Computed values

Sr2CoWO6 (I4/m) | MACE-MPA-0 (machine-learned potential) (remark: not the ground state) | atomic volume 13.1 Å^3/atom [measured: Sr2CoWO6 (P21/c): volume = 12.39 Å³/atom (diffraction)]
ordered Cu₂Zn₀.₅Cd₀.₅SnS₄ (C2, No. 5) | PET-MAD-S 1.6 (machine-learned potential) | atomic volume 20.5 Å^3/atom
C15 TaV₂ (Fd-3m, No. 227) | PBEsol | atomic volume 14.6 Å^3/atom [measured: volume = 15.29 Å³/atom (diffraction)]
Nb5Te4 (I4/m) | MACE-MPA-0 (machine-learned potential) | atomic volume 21.7 Å^3/atom [measured: volume = 21.63 Å³/atom (diffraction)]
ordered Ga₀.₂₅Al₀.₇₅P₀.₅As₀.₅ (Amm2, No. 38) | HSE06 | atomic volume 21.6 Å^3/atom
Mn₂FeCoC₄ (C2, No. 5) | MACE-MPA-0 (machine-learned potential) | atomic volume 9.2 Å^3/atom
NiAl4 (I4/mmm) | PBEsol | atomic volume 14.5 Å^3/atom
K₂OsO₂Cl₄ (I4/mmm, No. 139) | SevenNet-l3i5 (machine-learned potential) | atomic volume 25.4 Å^3/atom [measured: volume = 23.76 Å³/atom (diffraction)]